Simulation summary

| Formula | Space group | System | Functional | Remark | Volume [Å^3/atom] | observed |
|---|---|---|---|---|---|---|
| C₃₂H₂₆P₂O₄ | P1̄, triclinic | - | r2SCAN+D3(BJ) | - | 9 | - |
| HfWO4 | I41md | - | DFT-PBEsol | - | 12 | - |
| C₁₂H₄F₄I₂O₂ | P1̄, triclinic | - | optPBE-vdW | doubtful: the cell isn't fully relaxed | 14 | volume = 14.75 Å³/atom (296 K, diffraction) |
| Sn₃HgS₄ | P4̄3m, cubic | - | LC-ωPBE | - | 31 | - |
| SrPbGe₂O₆ | Fm3̄m, cubic | +1.5% uniaxial deformation along [111] | DFT (LDA) | - | 11 | - |
| CuPt-ordered GaP₀.₅As₀.₅ | - | at a pressure of 1 GPa | DFT (LDA) | - | 21 | - |
| Mg₃Cd₂HgTe₆ | Cm, monoclinic | +3% uniaxial deformation along [100] | DFT (r2SCAN) | - | 35 | - |
| V₂N | I4₁/amd, tetragonal | - | DFT-PBEsol | - | 11 | - |